Ni<sub>2</sub>CuTi<sub>5</sub> (space group I4/mmm) by HSE06 => ΔH<sub>f</sub> -0.02 eV atom⁻¹
B2 ZnSc by r2SCAN => ΔH<sub>f</sub> -0.42 eV atom⁻¹; vs observed: formation enthalpy -83 kJ/mol (298 K, high-temperature direct synthesis calorimetry)
Heusler AlNi<sub>2</sub>Ta by r2SCAN => ΔH<sub>f</sub> -0.47 eV atom⁻¹
In<sub>3</sub>Ca<sub>4</sub> (space group R-3) by r2SCAN => ΔH<sub>f</sub> -0.51 eV atom⁻¹
HgZnSSe (space group Cm) by PBEsol => ΔH<sub>f</sub> -0.43 eV atom⁻¹
LiCsI<sub>2</sub> (space group Immm) by r2SCAN => ΔH<sub>f</sub> -1.72 eV atom⁻¹
ZrHf<sub>3</sub>Ba<sub>6</sub>O<sub>14</sub> (space group Amm2) by r2SCAN => ΔH<sub>f</sub> -3.59 eV atom⁻¹
InGa3As2Sb2 (space group Fmm2) by PET-MAD-S 1.6 (machine-learned potential) => ΔH<sub>f</sub> -0.30 eV atom⁻¹
CdZnMg<sub>2</sub>TeSe<sub>3</sub> (space group Cm) by PET-OMat-S (machine-learned potential) => ΔH<sub>f</sub> -0.85 eV atom⁻¹
Ba2Ag2Zn4GaPb (space group C2) by PET-MAD-S 1.6 (machine-learned potential) => ΔH<sub>f</sub> -0.31 eV atom⁻¹
Ge<sub>2</sub>SnSiO<sub>8</sub> (space group P-1) by r2SCAN => ΔH<sub>f</sub> -2.07 eV atom⁻¹
W<sub>3</sub>HfN<sub>2</sub> (space group P4mm) by HSE06 => ΔH<sub>f</sub> -0.57 eV atom⁻¹
TiMnSb (space group P4/nmm) by WC (remark: doubtful: it includes the strain energy of another functional's geometry) => ΔH<sub>f</sub> -0.35 eV atom⁻¹
Nb<sub>2</sub>BAs (space group P6<sub>3</sub>/mmc) by r2SCAN+D3(BJ) => ΔH<sub>f</sub> -0.82 eV atom⁻¹
Hg<sub>2</sub>NaKBr<sub>6</sub> (space group R-3) by PET-MAD-S 1.6 (machine-learned potential) => ΔH<sub>f</sub> -1.20 eV atom⁻¹
Sb<sub>2</sub>SnTe<sub>3</sub>Se<sub>2</sub> (space group P1) by rev-vdW-DF2 => ΔH<sub>f</sub> -0.07 eV atom⁻¹
Ca2MgAsSb (space group Cmc21) by HSE06 => ΔH<sub>f</sub> -1.10 eV atom⁻¹
TaMoRuCo5 (space group No. 38) by MACE-MPA-0 (machine-learned potential) => ΔH<sub>f</sub> -0.11 eV atom⁻¹
Ta5Tl3 (space group Cmmm) by PET-OMat-S (machine-learned potential) => ΔH<sub>f</sub> 0.46 eV atom⁻¹
Ga3BN4 (space group P-43m) by rSCAN (remark: doubtful: it includes the strain energy of another functional's geometry) => ΔH<sub>f</sub> -0.57 eV atom⁻¹
W<sub>6</sub>SeS<sub>3</sub> (space group Amm2) by r2SCAN+rVV10 => ΔH<sub>f</sub> -0.01 eV atom⁻¹
PdRu<sub>4</sub>Si<sub>5</sub> (space group P4/mmm) by mBEEF (remark: doubtful: it includes the strain energy of another functional's geometry) => ΔH<sub>f</sub> -0.59 eV atom⁻¹
Hf2SSe3 (space group P2/m), sheet, 1 layer by PET-OMat-S+D3(BJ) (machine-learned potential) => ΔH<sub>f</sub> -1.33 eV atom⁻¹
Al<sub>3</sub>Ti<sub>2</sub> (space group I4/mmm) by r2SCAN => ΔH<sub>f</sub> -0.15 eV atom⁻¹